DFT results

Calculations on Ba2FePbS6 (P4/mmm) with LDA yield a net magnetic moment μ of 0.31 μB/atom.
Calculations on RbCl2 (I4/mmm) (biaxial ε∥ = -1.5%, (110) plane) with r2SCAN+D3(BJ) yield a hole conductivity effective mass (directional harmonic mean) of 1.085 m_e, an elastic strain energy of 1.534 meV/atom and an average in-plane stress (tensile positive) of -0.512 GPa.
Calculations on HfTi2SiC4 (P3m1) with PBEsol yield an E_f of -0.16 eV per atom.
Calculations on tetragonal WO3 (P4/ncc) with PBEsol (remark: doubtful: the cell's symmetry or starting geometry may have kept it from a lower structure) yield a unit-cell edge length a of 5.337 Å, a lattice parameter c of 7.828 Å, a D_calc of 6.907 g/cm3 and a ⟨dNN⟩ of 1.837 Å. Experiment gives it a = 5.288, c = 7.863 Å (diffraction). Experiment gives WO3 (monoclinic, P21/c) a density of 7.2 g/cm³.
Calculations on stannite Ag2ZnSiSe4 (I-42m) (-1.5% biaxial strain in the (001) plane, other dimensions held) with SCAN yield a calculated minimum vertical band gap of 0.912 eV.
Calculations on CaSn2Te3 (Immm) with DD-RSH-CAM yield a calculated bandgap of 0.81 eV.
With HSE06, we obtain for Ba2Au2Zn (C2/m) (-0.8% biaxial strain in the (001) plane) a calculated bandgap of 0.00 eV.
With WC, we obtain for LiBGeS4 (C2) (remark: doubtful: it includes the strain energy of another functional's geometry) an E_f of -0.51 eV per atom.